Calculated properties

Within r2SCAN+SOC, tetragonal HfZrIn (No. 129) (-2.4% biaxial strain in the (110) plane) is found to have a DOS within ~0.2 eV of EF of 0.778 states/eV per atom. orthorhombic Pd₃Sn (No. 59) (on the lattice of Cu3Sn) was studied in HSE06 hybrid DFT, where its DOS within ~0.2 eV of EF equals 0.256 states/eV per atom. BiSbAs2 (R3m) (-0.5% uniaxial strain along [1-100]) was studied in optPBE-vdW, where its DOS within ~0.2 eV of EF equals 0.165 states/eV per atom, its strain energy equals 0.134 meV per atom and its uniaxial stress (+ tensile, − compressive) equals -0.290 GPa. Within r2SCAN+SOC, rhombohedral TaWMoC₃ (No. 146) is found to have a DOS within ~0.2 eV of EF of 0.449 states/eV per atom. orthorhombic VRuAgAu (No. 47) was studied in WC (remark: doubtful), where its DOS within ~0.2 eV of EF equals 0.637 states/eV per atom, its average Fermi velocity equals 2.710 10⁵ m/s, its spin polarisation of the electronic states near the Fermi level equals 79.47 % and its maximum local spin moment equals 1.547 μB. cubic IrNiCuAl (No. 216) (on the lattice of IrPtCuAl) was studied in HSEsol, where its DOS within ~0.2 eV of EF equals 0.317 states/eV per atom, its spin polarisation of the electronic states near the Fermi level equals -23.52 % and its maximum local spin moment equals 0.695 μB. Within M06-SX, tetragonal Nb₂S (No. 129) is found to have a DOS within ~0.2 eV of EF of 0.349 states/eV per atom. cubic YbPdAu₄ (No. 216) was studied in optB88-vdW (remark: doubtful), where its DOS within ~0.2 eV of EF equals 0.220 states/eV per atom. orthorhombic V₃Cu (No. 65) was studied in DFT-LDA, where its DOS within ~0.2 eV of EF equals 0.874 states/eV per atom, its average Fermi velocity equals 3.404 10⁵ m/s, its shear modulus (VRH average) equals 59.95 GPa, its polycrystalline Young's modulus (Hill) equals 163.8 GPa, its polycrystalline Poisson's ratio ν (Hill average) equals 0.366 and its longitudinal sound velocity vl (polycrystalline) equals 6.198 km/s. rhombohedral Al₅N₂AsSb₂ (No. 160) was studied in DFT (PBEsol), where its DOS within ~0.2 eV of EF equals 0.345 states/eV per atom. TiVZn4 (P4/mmm) was studied in r2SCAN+SOC, where its DOS within ~0.2 eV of EF equals 0.567 states/eV per atom. antiperovskite Sc₃SnC was studied in DFT-LDA, where its DOS within ~0.2 eV of EF equals 0.507 states/eV per atom. Within DFT (PBEsol), YNi2B2C (I4/mmm) (+1.2% biaxial strain in the (100) plane) is found to have a DOS within ~0.2 eV of EF of 0.508 states/eV per atom, a direction-averaged Drude plasma frequency of 4.579 eV, a mean ρ0 × λ over crystal directions of 9.782 10⁻¹⁶ Ω m², a strain energy of 2.575 meV per atom and a mean biaxial stress (tension positive) of 3.178 GPa. Measurements on unstrained YNi2B2C (I4/mmm) find a plasma energy of 4.25 eV (reflectance and EELS). Within AM05, tetragonal RhAg₂Zn₄ (No. 139) is found to have a DOS within ~0.2 eV of EF of 0.314 states/eV per atom. orthorhombic Pd₄Sn (No. 65) was studied in TM, where its DOS within ~0.2 eV of EF equals 0.519 states/eV per atom. L12 Mn₃Ge (No. 221) (-2.4% uniaxial strain along [001]) was studied in LAK, where its DOS within ~0.2 eV of EF equals 0.944 states/eV per atom, its average Fermi velocity equals 3.804 10⁵ m/s, its spin polarisation of the electronic states near the Fermi level equals -60.99 % and its maximum local spin moment equals 3.920 μB. As measured, unstrained Mn3Ge (Pm-3m) has an ordered moment of 0.87 μB (powder, for Mn, saturation magnetisation per Mn). Within WC, monoclinic NbMoSi₄ (No. 12) is found to have a DOS within ~0.2 eV of EF of 0.284 states/eV per atom. tetragonal FeNi₃ (No. 139) was studied in DFT (PBEsol), where its DOS within ~0.2 eV of EF equals 0.998 states/eV per atom, its average Fermi velocity equals 2.406 10⁵ m/s, its spin polarisation of the electronic states near the Fermi level equals -66.01 % and its maximum local spin moment equals 2.783 μB. Measurements on FeNi3 (phase not stated) find an ordered moment of 2.97 μB (for Fe, ordered alloy, order about 0.9 assumed, neutron diffraction). Within HSE06 hybrid DFT, hexagonal MgSc₂N (No. 194) (remark: doubtful: the k-mesh, or the interpolation on it, may be too coarse) is found to have a DOS within ~0.2 eV of EF of 0.724 states/eV per atom. Within r2SCAN meta-GGA, ZrTiMoCu (F-43m) is found to have a DOS within ~0.2 eV of EF of 0.737 states/eV per atom, an average Fermi velocity of 3.815 10⁵ m/s, a direction-averaged Drude plasma frequency of 4.504 eV and a mean ρ0 × λ over crystal directions of 10.18 10⁻¹⁶ Ω m². hexagonal LaY₃ (No. 187) (on the lattice of LaSc3) was studied in vdW-DF2, where its DOS within ~0.2 eV of EF equals 1.649 states/eV per atom and its average Fermi velocity equals 2.531 10⁵ m/s. trigonal HfTiVN₃ (No. 156) was studied in HSE06 hybrid DFT, where its DOS within ~0.2 eV of EF equals 0.371 states/eV per atom, its shear modulus (VRH average) equals 166.6 GPa, its polycrystalline Young's modulus (Hill) equals 415.4 GPa, its elastic stiffness c11 equals 449.0 GPa, its elastic stiffness c12 equals 121.2 GPa and its elastic stiffness c13 equals 213.0 GPa. cubic TaNb₆Ag (No. 200) was studied in DFT (PBEsol) (remark: doubtful: the average over energy may be far from the value at the Fermi level itself, and can even change the other way), where its DOS within ~0.2 eV of EF equals 1.329 states/eV per atom. orthorhombic YNiAg (No. 63) (on the lattice of YPtAg) was studied in HSE06 hybrid DFT, where its DOS within ~0.2 eV of EF equals 0.500 states/eV per atom. orthorhombic Ti₂VSi₃ (No. 38) (+1.6% biaxial strain in the (100) plane) was studied in HSE06 hybrid DFT, where its DOS within ~0.2 eV of EF equals 0.402 states/eV per atom, its strain energy equals 4.661 meV per atom and its mean biaxial stress (tension positive) equals 3.172 GPa. tetragonal SrTiNiAs₂ (No. 119) was studied in DFT-LDA, where its DOS within ~0.2 eV of EF equals 0.234 states/eV per atom. orthorhombic RhPt₅ (No. 65) (-1.5% biaxial strain in the (010) plane) was studied in DFT-LDA, where its DOS within ~0.2 eV of EF equals 1.838 states/eV per atom. TiNbAl6 (P4/mmm) was studied in HSE06 hybrid DFT, where its DOS within ~0.2 eV of EF equals 0.221 states/eV per atom, its shear modulus (VRH average) equals 107.3 GPa, its polycrystalline Young's modulus (Hill) equals 250.4 GPa, its elastic stiffness c11 equals 238.2 GPa, its elastic stiffness c12 equals 99.68 GPa and its elastic stiffness c13 equals 46.82 GPa. Within r2SCAN meta-GGA, orthorhombic RhAl₂ (No. 63) is found to have a DOS within ~0.2 eV of EF of 0.257 states/eV per atom, a direction-averaged Drude plasma frequency of 5.255 eV and a mean ρ0 × λ over crystal directions of 14.63 10⁻¹⁶ Ω m². Within WC, NiSnSb (F-43m) is found to have a DOS within ~0.2 eV of EF of 0.638 states/eV per atom and an average Fermi velocity of 6.531 10⁵ m/s. W2MoRu (Fm-3m) was studied in r2SCAN+rVV10+SOC, where its DOS within ~0.2 eV of EF equals 0.962 states/eV per atom and its average Fermi velocity equals 3.832 10⁵ m/s. Within HSE06 hybrid DFT, SrAgZnGa (R3m) (on the lattice of SrPdZnGa) is found to have a DOS within ~0.2 eV of EF of 0.423 states/eV per atom and an average Fermi velocity of 6.560 10⁵ m/s.